First-principles data

When orthorhombic ordered RbTa₀.₅Nb₀.₅O₃ [No. 44] is calculated with r2SCAN, the volume is 14 Å³ per atom.
We ran PET-OMat-S (machine-learned potential) on PbMg2Se3 [P21/m] and found that its volume is 24 Å³ per atom.
When HgZn3S2Te2 [R3m] is calculated with r2SCAN, the volume is 25 Å³ per atom.
We ran rVV10 on monoclinic PbWS₂Se₂ [No. 12] and found that its volume is 25 Å³ per atom.
We ran MACE-MPA-0 (machine-learned potential) on L21 UNi₂In and found that its volume is 18 Å³ per atom.
When cubic AlPd₃ [No. 221] is calculated with r2SCAN, the volume is 15 Å³ per atom.
When tetragonal CaFePtSi₂ [No. 119] is calculated with r2SCAN, the volume is 16 Å³ per atom.
We ran r2SCAN on orthorhombic WMn₂B₄ [No. 71] (+3% biaxial strain in the (010) plane) (remark: doubtful) and found that its volume is 9 Å³ per atom.
We ran PBEsol on trigonal CaZn₅Se₂Te₄ [No. 156] and found that its volume is 28 Å³ per atom.
We ran r2SCAN on orthorhombic Ti₃TaC₃ [No. 63] (-1.6% biaxial strain in the (010) plane) and found that its volume is 11 Å³ per atom.
When Pb2MgS3 [I4/mmm] is calculated with MACE-MPA-0 (machine-learned potential), the volume is 25 Å³ per atom.
When C2H6N10S2 [P-1] is calculated with PBEsol+D3(BJ), the volume is 10 Å³ per atom.
We ran PET-OMAD-S (machine-learned potential) on orthorhombic ordered Sn₃Te₀.₅Se₀.₅ [No. 25] (+0.8% biaxial strain in the (010) plane) and found that its volume is 28 Å³ per atom.
We ran r2SCAN+SOC on trigonal Ta₂TiSiC₄ [No. 156] (+2% biaxial strain in the (10-10) plane) and found that its volume is 13 Å³ per atom.
In the lab, MgCl2 (P-3m1) shows a volume of 22.68 Å³/atom (diffraction). We ran HSE06 on MgCl2 [Fm-3m] and found that its volume is 21 Å³ per atom.
When triclinic C₁₀Br₂₂ [No. 2] is calculated with r2SCAN+D3(BJ), the volume is 25 Å³ per atom.
Measurements on unstrained AgAlS2 (P3m1) find a volume of 18.14 Å³/atom (diffraction). We ran PET-OMat-S (machine-learned potential) on trigonal AgAlS₂ [No. 156] (+1% uniaxial strain along [11-20]) (remark: doubtful: this method may have relaxed the cell to another structure than the given one) and found that its volume is 19 Å³ per atom.
When MnTe2 (Pa-3) is measured, the volume is 27.89 Å³/atom (diffraction). When pyrite-type MnTe₂ [No. 205] is calculated with SCAN+rVV10, the volume is 28 Å³ per atom.
Experiment gives TiO2 (I41/amd) a volume of 11.36 Å³/atom (diffraction). When anatase (TiO₂) is calculated with HSE06, the volume is 11 Å³ per atom.
We ran MACE-MPA-0 (machine-learned potential) on orthorhombic Ti₅C₆ [No. 65] and found that its volume is 10 Å³ per atom.
When CaMoO4 (I41/a) is measured, the volume is 12.99 Å³/atom (298 K, diffraction). When scheelite-type CaMoO₄ [No. 88] is calculated with LAK, the volume is 13 Å³ per atom.
When tetragonal RuO₄ [No. 121] is calculated with r2SCAN+D3(BJ), the volume is 15 Å³ per atom.
We ran PBEsol on rhombohedral Ba₂IrAu [No. 160] (+1.2% biaxial strain in the (0001) plane) and found that its volume is 38 Å³ per atom.
In experiments on Ca3Al2O6 (Pm-3m), the volume is 13.43 Å³/atom (diffraction). When tetragonal Ca₃Al₂O₆ [No. 139] is calculated with r2SCAN, the volume is 11 Å³ per atom.